Crystal; Symmetry; Case; Method; Remark; Result; experimental value
Ag2CdSiSe4; I-42m; -; DFT-LDA; -; formation energy -0.3 eV per atom; -
YFe2SiP; I4mm; -; r2SCAN meta-GGA; -; lowest optical phonon at the zone centre (negative if imaginary) 178.9 cm⁻¹; -
MgHg3SSe2Te; Cm; -1.2% biaxial strain in the (100) plane; r2SCAN meta-GGA; -; "longest distance from Te to its first shell of neighbours 2.806 Å; strain normal to the (100) plane 1.066 %"; -
LuAsO4 (lutetium arsenate); I41/a; -; HSE06 hybrid DFT; -; calculated band gap 5.9 eV; -
Zr6PtPd; Pm-3; -; TM; -; volume 20 Å³ per atom; -
L10 NiFe; -; -; DFT-LDA; -; "density of states within about 0.2 eV of the Fermi level 0.823 states/eV per atom; spin polarisation near the Fermi level 1.18 %; largest spin moment on one atom 2.259 μB"; NiFe (alloy, Fm-3m): ordered moment = 2.6 μB (for Fe, neutron diffuse scattering)
HgBiOSe; C2; -; TASK; -; hole mass (harmonic mean over directions) 0.902 m_e; -
Ti4WIr3; I4/mmm; -; PET-OMat-S (machine-learned potential); -; volume 15 Å³ per atom; -
B4N2PAs; P3m1; -; r2SCAN meta-GGA; -; volume 9 Å³ per atom; -
CsLaSTe; R3m; -; DFT (PBEsol); -; static dielectric constant 13; -
KSrPdAg; Amm2; -; DFT (PBEsol); -; "lowest optical phonon at the zone centre (negative if imaginary) 70.48 cm⁻¹; electron-phonon coupling constant λ 0.176; electrons' mean free path at 300 K 17.25 nm"; -
Zr3TaCN3; Amm2; -; r2SCAN meta-GGA; -; volume 12 Å³ per atom; -
L12 CoPt3; -; -; PET-OMat-S (machine-learned potential); -; lowest optical phonon at the zone centre (negative if imaginary) 106.0 cm⁻¹; -
Pb4CdS3Se2; I4mm; -; DFT (PBEsol); -; bulk modulus 56 GPa; -
TiNb3; P4/mmm; -; HSE06 hybrid DFT; doubtful: it includes the strain energy of another functional's geometry; formation energy 0.1 eV per atom; -
BaHfAs2; P63/mmc; -; HSE06 hybrid DFT; -; lowest optical phonon at the zone centre (negative if imaginary) 47.72 cm⁻¹; -
Li2Ca2PAs; P-6m2; -; HLE16; -; calculated smallest direct gap 1.840 eV; -
AgCuSi; F-43m; -; r2SCAN+D3(BJ); -; calculated band gap 0.0 eV; -
Ga2In2As3Sb; Fmm2; -; DFT (PBEsol); -; "shear modulus (Hill average) 29.92 GPa; Young's modulus (Hill average) 76.39 GPa; highest zone-centre vibration of the computed cell 238.3 cm⁻¹; Poisson's ratio (Hill average) 0.277; Vickers hardness (empirical estimate) 4.518 GPa; longitudinal speed of sound in a polycrystal 4.181 km/s"; -
Pt2Pb3Se2Te3; R3m; -; vdW-DF-cx; -; volume 26 Å³ per atom; -
InAl4As2Sb3; Cm; uniaxial strain ε = +2% along [010]; r2SCAN meta-GGA; -; lowest optical phonon at the zone centre (negative if imaginary) 46.77 cm⁻¹; -
Rb2ZnGeSe4; I-42m; -; r2SCAN meta-GGA; -; formation energy -1.0 eV per atom; -
CdGa4P4Se; R3m; constrained to the CdGa4As4Se lattice; TASK; -; calculated band gap 1.7 eV; -
LuZr2N3; I4/mmm; -; DFT (PBEsol); -; bulk modulus 242 GPa; -
Mg4HgSSe4; R3m; -; DFT (PBEsol); -; volume 26 Å³ per atom; -
Ca4Te3O; Pm-3m; -; SOGGA; -; electron effective mass 0.32 electron masses; -
InGa2N2Sb; Imm2; -; r2SCAN meta-GGA; -; volume 19 Å³ per atom; -
NiSn; P63/mmc; uniaxial strain ε = +0.75% along [0001]; r2SCAN meta-GGA; -; "lattice constant a 3.936 Å; lattice constant c 5.081 Å; density 8.641 g/cm³; mean distance to the nearest neighbour 2.572 Å; shortest distance from Sn to its first shell of neighbours 2.604 Å; longest distance from Sn to its first shell of neighbours 2.604 Å"; unstrained NiSn (NiAs type, P63/mmc): a = 4.08, c = 5.17 Å
Ni2GaSb; P-6m2; -; PET-OMat-S (machine-learned potential); -; volume 16 Å³ per atom; -
Au6In; P4/mmm; -; DFT-LDA; -; density of states within about 0.2 eV of the Fermi level 0.310 states/eV per atom; -
Ca2GaSi; Amm2; -; r2SCAN meta-GGA; -; "electron-phonon coupling constant λ 0.215; electrons' mean free path at 300 K 9.888 nm"; -
Cd4SSe2Te; I-4; -; DFT-LDA; -; calculated band gap 0.4 eV; -